Simulation summary

When CsLiHgS2 in No. 67 is calculated with DFT (r2SCAN), the calculated band gap is 1.94 eV.

When Cs2AgTcCl6 in Fm-3m is calculated with r2SCAN+rVV10, the calculated band gap is 0.37 eV.

We ran DFT (r2SCAN) on CePt4Al4 in I4/m and found that its calculated band gap is 0.00 eV.

When BaFe2S3 in No. 63 is calculated with hybrid DFT (HSE06), the calculated band gap is 2.12 eV. Measurements on it find a band gap of 0.16 eV (Arrhenius fit of resistivity).

We ran r2SCAN+rVV10 on V2OCl2 in No. 187 and found that its calculated band gap is 2.07 eV.

When Ag3F8 in No. 12 is calculated with DFT (r2SCAN), the calculated band gap is 0.00 eV.

When K2Li3InTe4 in No. 134 is calculated with DD-RSH-CAM with spin-orbit coupling, the calculated band gap is 2.81 eV.

We ran DFT (r2SCAN) on LaBC2N2 in No. 12 and found that its calculated band gap is 0.25 eV.

When Ta3Al2 in No. 127 is calculated with DFT (r2SCAN), the calculated band gap is 0.00 eV.

When Mg3Sc2Si3O12 in No. 230 is calculated with DFT (r2SCAN), the calculated band gap is 5.49 eV.

When RbNaLi3Br5 in No. 4 is calculated with DFT-PBE, the calculated band gap is 4.33 eV.

We ran hybrid DFT (HSE06) on LiHF2 in R-3m and found that its calculated band gap is 10.56 eV.

When OsSbS in P21/c is calculated with DFT-PBE, the calculated band gap is 1.08 eV. In experiments on it, the band gap is 1.2 eV (thermal gap, from data above 700 K, resistivity vs temperature).

We ran DFT (r2SCAN) on YFe2N2 in No. 164 and found that its calculated band gap is 0.00 eV.

When BaBiO2Cl in No. 63 is calculated with QSGW, the calculated band gap is 6.10 eV. In experiments on it, the band gap is 3.71 eV (powder, UV-vis diffuse reflectance).

When LiOCN in No. 8 is calculated with DFT-PBE, the calculated band gap is 5.08 eV.

We ran DFT-PBE on Lu4Ni in Pbcm and found that its calculated band gap is 0.00 eV.

We ran r2SCAN+D3 on BiO2 in C2/c and found that its calculated band gap is 1.65 eV. Experimentally, it has a band gap of 2.0 eV (powder).

We ran hybrid DFT (HSE06) on Li2SiF6 in No. 18 and found that its calculated band gap is 10.86 eV.

We ran hybrid DFT (HSE06) on scotlandite (PbSO3) and found that its calculated band gap is 4.44 eV.

When PbIBr in No. 62 is calculated with DD-r2SCANH with spin-orbit coupling, the calculated band gap is 3.07 eV.

We ran DFT-PBE on Tm2Ir3PtB4 in No. 5 (remark: 4f levels left out) and found that its calculated band gap is 0.00 eV.

We ran hybrid DFT (HSE06) on RbSrF3 in No. 148 and found that its calculated band gap is 7.98 eV.

We ran DFT-PBEsol on Dy2SiTe in No. 12 (remark: 4f levels left out) and found that its calculated band gap is 0.00 eV.

We ran DFT-PBE on Sc5MnSi2 in No. 63 and found that its calculated band gap is 0.00 eV.

We ran hybrid DFT (HSE06) on LiSr2AlSi2 in No. 62 and found that its calculated band gap is 0.00 eV.

When TlSe-type TlInS2 in No. 140 is calculated with an optimally tuned hybrid with spin-orbit coupling, the calculated band gap is 1.39 eV. Measurements on TlInS2 (C2/c) find a band gap of 2.2 eV (indirect).

We ran r2SCAN+U on KTiSi2O6 in No. 15 and found that its calculated band gap is 2.05 eV.

When SCl2 in P21 is calculated with hybrid DFT (HSE06), the calculated band gap is 2.93 eV.

We ran hybrid DFT (HSE06) on Na2C2O4 in No. 14 and found that its calculated band gap is 5.19 eV.

When YbAgSb in No. 62 is calculated with DFT-PBE, the calculated band gap is 0.00 eV.

When LiAgO2 in Pmmm is calculated with DFT (r2SCAN), the calculated band gap is 0.41 eV.